| Crystal | Symmetry | Case | experiment | Theory | Calculated band gap Eg [eV] |
|---|---|---|---|---|---|
| Au2AgPdIn2 | P-4m2 | - | - | r2SCAN | 0.00 |
| HfZrO4 | Pmmn | 2 + 2 superlattice | - | HSE06 | 5.90 |
| ordered Mg0.5Hg0.5SnAs1.5P0.5 | P1, #1 | - | - | PBEsol | 0.00 |
| B3GaInP5 | Cm, #8 | - | - | r2SCAN+SOC | 0.36 |
| NbW2Mo | F-43m | - | - | HSE06 | 0.00 |
| CsLaO2 | P63/mmc, #194 | - | - | r2SCAN | 3.34 |
| Se3SiTl2 | P-1, #2 | - | Se3SiTl2 (phase not stated): band gap 2.1 eV | r2SCAN | 1.90 |
| AlC4Mo6Ru | P-6m2, #187 | in the Ti6RuAlC4 lattice | - | SCAN+rVV10 | 0.00 |
| HfTi4S4Se6 | P3m1 | -1.2% uniaxial strain along [1-100] | - | r2SCAN+rVV10 | 0.00 |
| BGaP2 | P3m1, #156 | +1% [1-100] uniaxial strain | - | M06-SX | 1.03 |
| F6FrOs | R-3m, #166 | - | - | PBEsol | 1.28 |
| ordered MgS0.4Te0.6 | I-4m2, #119 | - | - | HISS | 3.55 |
| CdP2Si | I-42d, #122 | +0.5% [100] uniaxial strain | unstrained CdP2Si (I-42d): band gap 2.2 eV | LDA | 1.18 |
| Bi2F8Zn | C2/m, #12 | - | - | evGW0@PBEsol | 7.52 |
| BaWO3 | Pm-3m | - | - | r2SCAN+SOC | 0.00 |
| HfO10Ta2W | P4mm, #99 | - | - | HSE06 | 3.01 |
| GeNbTa | I4mm, #107 | in the TaNbSn lattice | - | PBEsol | 0.00 |
| BeHg2STe2 | P3m1, #156 | - | - | HSE06 | 0.38 |
| AsInN2Ti4 | P-6m2, #187 | - | - | HSEsol | 0.00 |
| F8InNi2 | C2/m, #12 | in the Pd2InF8 lattice | - | HSE06 | 0.00 |
| O4SeSr | I41/amd, #141 | - | - | HSE06 | 5.86 |
| CuIn3La4 | Pmm2, #25 | uniaxially strained by +1% along [010], zero transverse strain | - | HISS+SOC | 0.00 |
| SnV2 | I4/mmm, #139 | at a pressure of 9 GPa | - | PBEsol | 0.00 |
| LuTaN2O | Ima2 | on the lattice of LaTaN2O | - | PBEsol | 1.52 |
| Hf3O8Si | I-42m, #121 | in the Hf3GeO8 lattice | - | rVV10 | 4.48 |
| AgCuF6 | P312 | +3.6% shear strain between [11-20] and [1-100] | - | SCAN+rVV10 | 0.88 |
| Co5PtNi2 | I4/mmm | - | - | PBEsol+DMFT | 0.00 |
| CCdN2 | C2/m, #12 | - | - | GW (G0W0 from PBEsol) | 3.61 |
| Br2ClInSr | P21/m, #11 | biaxially strained by -1.2% in the (001) plane | - | HSE06 | 3.62 |
| Ag2Au3Cu | C2/m, #12 | - | - | rev-vdW-DF2 | 0.00 |
| hexagonal Fe3Sn | - | uniaxially strained by +1% along [1-100], zero transverse strain | - | HSE12 | 0.00 |
| AlIn2N5Y2 | R-3m, #166 | - | - | evGW0@r2SCAN | 2.12 |